[GGA-PBEsol] intermetallic CoCu3Al2 (11-20) (R-3m), film 5.8 angstroms in thickness: total magnetic moment per atom = 0.18 μB/atom
[SevenNet-l3i5 (machine-learned potential)] matlockite-type BaFCl (P4/nmm): V/N = 24.3 Å^3/atom; vs expt.: volume 23.56 Å³/atom (diffraction)
[HSE06 hybrid DFT] trigonal SbI3, atomically thin sheet, layer count 2: electron affinity = 3.81 eV
[HSE06 hybrid DFT] LaBiFe2O6 (R3): theoretical max. energy gap near EF = 3.281 eV, theoretical energy gap between occupied and unoccupied states = 3.281 eV, maximum spin magnetic moment on a single atom = 4.128 μB; vs expt.: LaBiFe2O6 (orthorhombic perovskite, Pnma): band gap 2.17 eV (ceramic, UV-Vis-NIR diffuse reflectance)
[vdW-DF-cx] WO2, (100) film, about 10 Å thick, with Se for the outermost O: density of states N(E) averaged over approximately EF ± 0.2 eV = 0.498 states/eV per atom
[GGA-PBE] alpha-quartz GeO2 (P3121), H substituting for O, 1 in 18 (remark: doubtful: it includes the strain energy of another functional's geometry): ΔE_sub = 3.70 eV
[r²SCAN+D3(BJ)] Sb3GaSeS3Te2 (Cm), atomically thin sheet, 1-layer-thick film (remark: doubtful): electron affinity = 5.05 eV
[GGA-PBE] PtSeTe (P3m1), neutral Pt-on-Te antisite, 27-atom cell, from the pure elements (remark: doubtful: it includes the strain energy of another functional's geometry): E_f = 0.81 eV
[rev-vdW-DF2] TiSnS2Se2 (Cm): V/N = 23.0 Å^3/atom
[SevenNet-l3i5 (machine-learned potential)] Ca6As2Cl3Br3 (P-4m2), I substituting for Cl (site 2 of 2), 1 in 6: ΔE_sub = 1.19 eV
[HSE06 hybrid DFT] MnPS3 (C2/m), atomically thin sheet, layer count 2 (remark: not the ground state): total magnetic moment per atom = 1.00 μB/atom
[PBEsol+D3(BJ)-ATM] AlAs (aluminum arsenide), (110) facet, film 4.1 angstroms in thickness: valence band maximum below the vacuum level = 5.61 eV; vs expt.: AlAs (F-43m): ionisation energy 6 eV
[BLYP] ScBN2 (110) (C2/m), film 7.8 angstroms in thickness (remark: doubtful: it includes the strain energy of another functional's geometry): surface energy γ = -0.40 J/m2
[GFN1-xTB (tight binding)] In3AsP2 (Cc): Hill shear modulus = 21.36 GPa, modulus of elasticity (Hill average) = 57.53 GPa, max. Γ phonon freq. (computed cell) = 341.7 1/cm, polycrystalline Poisson's ratio ν (Hill average) = 0.347, HV (empirical estimate) = 3.225 GPa, longitudinal wave speed cL in a polycrystal = 4.295 km/s
[revTPSS] ZrSn3S8 (zirconium tin sulfide) (C2/m), atomically thin sheet, layer count 2: valence band maximum below the vacuum level = 6.66 eV
[r2SCAN meta-GGA] WIrO4 (tungsten iridium oxide) (Cmmm), (100) facet, film 13.2 angstroms in thickness: work function Φ = 5.93 eV